monoclinic LaTaO<sub>4</sub>(001), 7.6 Å thick film by DFT-PBE => ionization energy 5.63 eV
WS<sub>3</sub> in #130, 2D form, 3L by DFT-PBE => calculated smallest direct gap 1.060 eV
In<sub>5</sub>GaSb<sub>3</sub>As<sub>3</sub> in #8 by SevenNet-l3i5+D3(BJ) (machine-learned potential) => longitudinal speed of sound in a polycrystal 3.522 km/s, transverse speed of sound in a polycrystal 1.705 km/s, elastic Debye temperature 182.4 K
Si<sub>5</sub>GeN<sub>8</sub> in #82 by DFT-PBE => energy of mixing from Ge3N4 and Si3N4 in the I-43d structure 4.513 meV/atom
HfTi<sub>2</sub>N<sub>3</sub> in #155 by MS2 => net moment 0.24 μB/atom
H<sub>2</sub>InCrO<sub>4</sub> in #6 by DFT-PBE => calculated widest gap near the Fermi level 1.373 eV, calculated gap between filled and empty levels 1.373 eV
GeSi2N4 in P21/m by GFN1-xTB (tight binding) => calculated band gap 3.69 eV
NiPS<sub>3</sub> in #12 by rev-vdW-DF2 => largest spin moment on one atom 1.036 μB; vs experiment: ordered moment = 1.05 μB (monoclinic layered honeycomb, for Ni, quoted from earlier experiment)
Hf<sub>2</sub>Mo<sub>2</sub>C<sub>3</sub> in #160, neutral Hf vacancy defect (3-fold site), simulation box of 28 atoms by DFT-PBEsol => density of states within about 0.4 eV of the Fermi level 0.474 states/eV per atom
InGaPSb(11-20) in #156, 4.2 Å thick film by DFT-PBE => ionization energy 5.29 eV
CoPdNi in #156 by PET-OMat-S (machine-learned potential) => bulk modulus 182 GPa
SnSSe in P3m1, sheet, 1 layer by LAK (remark: doubtful) => ionization energy 6.71 eV